DFT results

We ran DFT-HSE06 on monazite-type thorium silicate and found that its average volume per atom is 12.4 Å³ per atom. When it is measured, the volume is 12.38 Å³/atom (diffraction).
We ran DFT-r2SCAN on orthorhombic Ga7LiSr2(131) surface (#21) and found that its surface energy is 0.82 J/m2.
We ran r2SCAN+rVV10 on monoclinic F5OSn2 (#12) and found that its net magnetic moment μ is 0.00 μB/atom.
We ran DFT-r2SCAN on hexagonal Ge6LiMn6 (#191) and found that its G-modulus is 82 GPa and its E is 202 GPa.
We ran DFT-r2SCAN on tetragonal N5Tm4Zr (#87) and found that its G-modulus is 157 GPa and its E is 375 GPa.
When CdI2-type germanium disulfide is calculated with rev-vdW-DF2, the ΔHf is -0.26 eV per atom. When GeS2 (P21/c) is measured, the formation enthalpy is -125 kJ/mol (at 298 K, by fluorine bomb calorimetry).
When orthorhombic Au3Cu5 (#65) is calculated with DFT-r2SCAN, the calculated density is 13.63 g cm⁻³, the formation energy ΔEcp relative to the most competing phases is 9 meV atom⁻¹, the crystal binding energy relative to isolated atoms is 3.76 eV per atom and the D(EF) is 0.27 per eV per atom.
We ran r2SCAN+rVV10 on hexagonal C6N6O3 (#176) and found that its average volume per atom is 12.6 Å³ per atom.
We ran DFT-r2SCAN on spinel Co3Se4 (Fd-3m) (remark: the magnetic order is undecided) and found that its net magnetic moment μ is 0.00 μB/atom.
When tetragonal AlGaP2 (#115) is calculated with G0W0 from r2SCAN (with r2SCAN's spin-orbit coupling added), the theoretical smallest direct gap from G0W0 with spin-orbit coupling is 2.55 eV and the theoretical G₀W₀+SOC gap difference Eg(direct) − Eg(fundamental) is 0.09 eV.
We ran RPBE on tetragonal InPd7(114) surface (#139) and found that its adsorption energy of intact H2S (RPBE) is -0.39 eV.
We ran DFT-r2SCAN on MoPt2-type Pt2W(013) surface and found that its work function Φ is 5.26 eV.
We ran r2SCAN+rVV10 on rhombohedral C32GeNi7O32 (#146) (remark: the magnetic order is undecided) and found that its net magnetic moment μ is 0.03 μB/atom.
We ran r2SCAN+U on LiCo2P5O15 (Pc) and found that its bulk modulus K is 73 GPa.
We ran r2SCANh on monoclinic Ba8Bi8Ca7CdLa8O48 (#12) and found that its theoretical E_gap is 3.42 eV.
We ran DFT-r2SCAN on rhombohedral AlGe3Ru4 (#146) and found that its G-modulus is 97 GPa and its E is 251 GPa.